First-principles data

Crystal; Symmetry; Case; Method; Mean atomic volume [Å³ per atom]; measured
Au3Cu3SbSn5; P3m1; -; MACE-MPA-0 (machine-learned potential); 21.7; -
BGeIn; P63/mmc; -; DFT (PBE); 19.7; -
In2O; Pn-3m; at 2 GPa; DFT-LDA; 19.8; -
NiHfO3; R-3; spins ferromagnetic; DFT (PBE); 11.4; -
NbO8Ti2V; Cmm2; -; DFT (PBE); 10.9; -
CdMgO6Sn2; R3; +1% uniaxial strain along [1-100]; MACE-MPA-0 (machine-learned potential); 12.6; -
As3BiIn12P6Sb2; P1; -; DFT (PBEsol); 28.5; -
delafossite AgN2Ta; -; +1% biaxial strain in the (0001) plane; r2SCAN meta-GGA; 13.7; -
Bi2TiAlO6; Fm-3m; at 9 GPa; DFT (PBEsol); 10.9; -
BiYO2Te; I4mm; +0.8% uniaxial strain along [100]; PBE+D3(BJ); 19.4; -
VCoSi; F-43m; -3% biaxial strain in the (001) plane; SevenNet-l3i5 (machine-learned potential); 13.3; unstrained VCoSi (Pnma): volume = 12.23 Å³/atom (293 K, diffraction)
In4SSe2Te; Fmm2; -1% biaxial strain in the (001) plane; r2SCAN meta-GGA; 28.8; -
NbRu2Ti; P4/mmm; -; DFT (PBEsol); 14.7; -
Mg6S7Zn; R-3m; -; DFT (PBEsol); 17.1; -
4H-silicon carbide; -; -; PET-OMAD-S (machine-learned potential); 10.4; SiC (R3m): volume = 10.33 Å³/atom (diffraction)
AuGaTe2; P-3m1; -; optB88-vdW; 26.6; -
rock-salt NaCl; Fm-3m; at 4 GPa; DFT (PBE); 20.4; NaCl (Fm-3m) at ambient pressure: volume = 22.43 Å³/atom (diffraction)
FNa2ScTe2; Cmmm; -; WC; 25.0; -
AuLiS2; Pnnm; -; DFT (PBEsol); 18.9; -
LaRh3; R-3m; at 12 GPa; SevenNet-0 (machine-learned potential); 17.3; LaRh3 (R-3m) at ambient pressure: volume = 18.06 Å³/atom (diffraction)
Co3NiRuSi10; Cm; -1% uniaxial strain along [010]; r2SCAN meta-GGA; 13.0; -
Hf3O8Sn; P4/mmm; -; MACE-MPA-0 (machine-learned potential); 11.0; -
Pd3Ag; Cmmm; -; DFT (PBEsol); 15.0; -
GeSiTi2; C2/m; +2% biaxial strain in the (001) plane; PET-MAD-S 1.6 (machine-learned potential); 15.5; -
In4S3Se; Pm; -; DFT-LDA; 23.0; -
CoFeB; Ima2; -0.8% biaxial strain in the (001) plane; DFT (PBEsol); 8.5; -
zinc-blende InP; F-43m; -; r2SCAN+D3(BJ); 25.4; volume = 25.41 Å³/atom (diffraction)
C3Si; P-6m2; -; PBE+D3(BJ); 12.3; -
CdSSeZn; P3m1; at 6 GPa; r2SCAN meta-GGA; 21.9; -
Ag2Cu4Ni; I4mm; -; PET-OMat-S (machine-learned potential); 13.3; -
ZrO2; Pca21; +1.5% uniaxial strain along [001]; MACE-MPA-0 (machine-learned potential); 11.9; unstrained ZrO2 (Pca21): volume = 11.28 Å³/atom (diffraction)
AsPSnZn; I212121; -; SevenNet-l3i5 (machine-learned potential); 24.7; -